First-principles data

formula	symmetry	system	method	result	experiment
ordered InP0.8Sb0.2	Imm2	-	DFT (PBE)	density 4.826 g/cm³; mean distance to the nearest neighbour 2.606 Å; lattice constant a 4.304 Å; lattice constant b 21.55 Å; lattice constant c 6.081 Å; mean distance from the In site to its 4 nearest neighbours 2.640 Å	-
Zr3SiO8	Amm2	-	DFT (PBEsol)	volume 10.7 Å³/atom	-
Se (selenium)	P3121	-	PBE+D3(BJ)	volume 24.2 Å³/atom	volume = 27.10 Å³/atom (diffraction)
SiC7	P-43m	+2.4% biaxial strain in the (001) plane	MEAM (force field)	volume 6.2 Å³/atom	-
ScIn3O6	R3	+3% biaxial strain in the (0001) plane, other dimensions held	WC	calculated smallest direct gap 1.700 eV	-
VMoC2	P4/mmm	-	MACE-MPA-0 (machine-learned potential)	volume 9.8 Å³/atom	-
La3ScIn4	I4mm	-	SevenNet-0 (machine-learned potential)	elastic constant C44 10.23 GPa	-
SrCaGaTaO6	I-4	(001)-plane biaxial strain: +2.4%	r2SCAN meta-GGA	volume 12.3 Å³/atom	-